First-principles data

[HSE03] Ga3AlAs4 [Amm2]: calculated E_gap = 1.08 eV; vs measured: Ga0.75Al0.25As (alloy, F-43m): band gap 1.81 eV (film, 300 K, direct, reflectivity)
[PBE0@PBE] AlGaPSb [I212121, no. 24], strained +1.8% in shear between [100] and [001]: calculated E_gap = 1.63 eV
[PBE0@PBE] AsNaS2 [R-3m, no. 166], at a pressure of 4.5 GPa: calculated E_gap = 2.45 eV; vs measured: AsNaS2 (P21/c) at ambient pressure: band gap 2.23 eV
[DFT-r2SCAN] Cu3Se4Ta [P-43m, no. 215]: calculated E_gap = 1.78 eV; vs measured: band gap 2.43 eV (powder, optical absorption)
[DFT (LDA)] Se4SnW [P2/m, no. 10]: calculated E_gap = 0.00 eV
[PBE0] Ge2BiSbTe5 [R3m] (remark: doubtful: the step to a band edge, which was taken from another method's bands, may not hold here): calculated E_gap = 0.63 eV
[DFT-HSE06] SSe2Sn6Te3 [C2/m, no. 12], under biaxial strain of -1% in the (001) plane (remark: doubtful: the step to a band edge, which was taken from another method's bands, may not hold here): calculated E_gap = 0.00 eV
[PBE+D2] chalcopyrite AlCuSe2 [I-42d, no. 122]: calculated E_gap = 0.81 eV; vs measured: band gap 2.67 eV (chalcopyrite, 298 K)